Computed values

rVV10 gives Hf₂SnSe₆ (space group P-3m1) (+0.5% equibiaxial strain in (0001)) a lowest optical phonon at the zone centre (negative if imaginary) of 17.51 cm⁻¹.
CHGNet 0.3.0+D3(BJ) (machine-learned potential) predicts that ZnN₆ (space group P2₁/c) has a volume of 12.8 Å³/atom.
HSE gives Y₂Sc₂Se₃S (space group Pm) (remark: without LO-TO splitting) a highest zone-center phonon frequency of 330 cm-1.
GGA-PBEsol predicts that Li₂GaF₅ (space group P4/mmm) has a theoretical band gap of 5.10 eV.
Hartree-Fock predicts that BaZnO2 (space group P3121) (-2% uniaxial strain along [1-100]) has a volume of 17.5 Å³/atom. When unstrained BaZnO2 (P3121) is measured, the volume is 16.84 Å³/atom (diffraction).
GGA-PBEsol gives SrPb5Te6 (space group C2/m) (+1.5% biaxial strain in the (010) plane) (remark: doubtful) a mean electronic relative permittivity of 20.51 and a long-wavelength refractive index (mean over directions) of 4.529.
r²SCAN predicts that CuYIn (space group P6₃/mmc) has a density of states within about 0.2 eV of the Fermi level of 0.544 states/eV per atom, a shear modulus (Hill average) of 43.86 GPa, a Young's modulus (Hill average) of 110.6 GPa, a Poisson's ratio (Hill average) of 0.261, a longitudinal speed of sound in a polycrystal of 4.442 km/s and a transverse speed of sound in a polycrystal of 2.528 km/s.
HSE12s predicts that CeIrSi₃ (space group I4mm) has a theoretical band gap of 0.00 eV. As measured, it has a band gap of 0 eV (a metal, no gap).